{"compound": "trigonal SnSi5C6", "space_group": "P3m1", "method": "GW (G₀W₀@PBEsol)", "theoretical lowest direct band-gap energy E_dir [eV]": 3.249}
{"compound": "wurtzite AlN", "system": "(0001)-plane biaxial strain: +1.5%, cell clamped out of plane", "experiment": "unstrained AlN (2H, P63mc): band gap = 6.2 eV (direct)", "method": "revPBE+D3(BJ)", "theoretical lowest direct band-gap energy E_dir [eV]": 4.028}
{"compound": "ZrHfO4", "space_group": "P21/m", "method": "PBE", "theoretical lowest direct band-gap energy E_dir [eV]": 4.454}
{"compound": "TaO2Br", "space_group": "P4/mmm", "method": "HSE06@PBE", "theoretical lowest direct band-gap energy E_dir [eV]": 3.550}
{"compound": "tetragonal AgTlI2", "space_group": "P4/mmm", "system": "in the KTlI2 lattice", "method": "PBE", "theoretical lowest direct band-gap energy E_dir [eV]": 1.332}
{"compound": "AsP", "system": "two-dimensional (2D) nanosheet, in-plane ε_xx = ε_yy = -1.5%", "method": "HSE06@PBE", "theoretical lowest direct band-gap energy E_dir [eV]": 1.145}
{"compound": "LuTaO4", "space_group": "P-4m2", "method": "PBEsol", "theoretical lowest direct band-gap energy E_dir [eV]": 2.830}
{"compound": "rhombohedral SnSiO4", "space_group": "R-3m", "system": "external pressure of 8 GPa", "method": "r²SCAN", "theoretical lowest direct band-gap energy E_dir [eV]": 4.123}
{"compound": "27R-SiC", "space_group": "R3m", "system": "+2% uniaxial strain along [1-100]", "experiment": "unstrained SiC (cubic, F-43m): smallest direct gap = 6.0 eV (300 K)", "method": "PBEsol", "theoretical lowest direct band-gap energy E_dir [eV]": 3.007}
{"compound": "Cd2ZnS2Se", "space_group": "P3m1", "system": "+2.4% uniaxial strain along [11-20]", "method": "HSE06@PBE", "theoretical lowest direct band-gap energy E_dir [eV]": 1.843}
{"compound": "SnGe3Se2S2", "space_group": "Pm", "system": "-1.5% biaxial strain in the (001) plane", "method": "HSE06@PBE", "theoretical lowest direct band-gap energy E_dir [eV]": 1.489}
{"compound": "MgO", "space_group": "Fm-3m", "system": "+3% biaxial strain in the (001) plane, other dimensions held", "experiment": "unstrained MgO (Fm-3m): band gap = 7.8 eV", "method": "PBE", "theoretical lowest direct band-gap energy E_dir [eV]": 3.912}